Simulation summary

| Compound | Space group | System | Method | V/N [A^3/atom] | experiment |
|---|---|---|---|---|---|
| HgBrCl | Pnma, orthorhombic | - | rev-vdW-DF2 | 29.8 | - |
| SrFeO3 (strontium ferrate(IV)) | R-3m, rhombohedral | - | r2SCAN+U | 12.0 | - |
| Na2PtHgBi2 | I-42d, tetragonal | spin polarisation off | r2SCAN | 26.4 | - |
| Hg5Al2I2Cl6 | P-1, triclinic | - | r2SCAN+D4 | 31.4 | - |
| Eu2BrClF2 | Pmma | - | r2SCAN | 20.5 | - |
| LiCuSe | P6_3/mmc, hexagonal | - | HSE06+D3 | 15.1 | - |
| MnGeTe2 | R-3m | - | PBE | 25.6 | - |
| Ra4CrO5 | Cmcm, orthorhombic | - | r2SCAN+U+rVV10 | 21.0 | - |
| ordered NiSe1.5S0.5 | P2_1, monoclinic | - | r2SCAN+rVV10 | 17.9 | - |
| Cs2CN2 | P-3m1, trigonal | spin polarisation off | r2SCAN | 30.8 | - |
| CaGa2Se4 | Cccm | - | r2SCAN+rVV10 | 24.9 | CaGa2Se4 (Fddd): volume = 25.00 Å³/atom (diffraction) |
| PdTeBr8 | C2/m, monoclinic | - | r2SCAN+rVV10 | 31.2 | - |